First-principles data

compound, space group, method, volume [Å³ per atom], experiment
Pr(NO3)3·6H2O, No. 2, r2SCAN+rVV10, 9.7, "volume 10.11 Å³/atom (100 K, diffraction)"
Zr12TaIn3, P4/mmm, r2SCAN meta-GGA, 22.3, -
LaYPdGa, Amm2, r2SCAN meta-GGA, 25.1, -
BaTi8S16, P-3m1, r2SCAN+rVV10, 21.6, -
Ga3 Pd1 Sr2 Zn4, No. 115, r2SCAN meta-GGA, 20.0, -
O6 Sb2 Ti1 Zn1, No. 6, r2SCAN meta-GGA, 14.0, -
Ce1 Cs1 Li1 Se3, No. 11, r2SCAN+rVV10, 31.7, -
NASICON-type NaHf2(AsO4)3, -, r2SCAN meta-GGA, 15.4, -
Sn1 Zr8, No. 139, r2SCAN meta-GGA, 22.9, -
Au2 Mg8 Ru1, No. 71, r2SCAN meta-GGA, 18.7, -
Ge1 Ir2 Mg2, No. 127, r2SCAN meta-GGA, 16.8, -
PbMgMnCl6, P-31c, r2SCAN+U+rVV10, 25.1, -
Ca3UHf2N6, C2/m, r2SCAN meta-GGA, 13.6, -
Ag1 N1 V1 Zr2, No. 123, r2SCAN meta-GGA, 16.2, -
Au1 Ga2 Mg2, No. 12, r2SCAN meta-GGA, 19.0, -
Ba1 Br8 Pb2 Sn1, No. 10, r2SCAN+rVV10, 37.1, -
Ag1 La2 Ni3 Si4, No. 115, r2SCAN meta-GGA, 16.9, -
Al2 C1 Ga1, No. 166, r2SCAN meta-GGA, 14.7, -
S4 Se2 Ta2 V1, No. 8, r2SCAN+rVV10, 20.2, -
Ag3 Sb4 Sc3, No. 220, r2SCAN meta-GGA, 22.6, -
CaCu4Ag8, I4/mmm, r2SCAN meta-GGA, 16.6, -
Fe1 La1 Rh1 Si2, No. 119, r2SCAN meta-GGA, 17.2, -
Eu1 Mo1 O8 P2, No. 2, r2SCAN+U, 12.8, -
Fe1 La3 Sn1, No. 99, r2SCAN meta-GGA, 28.9, -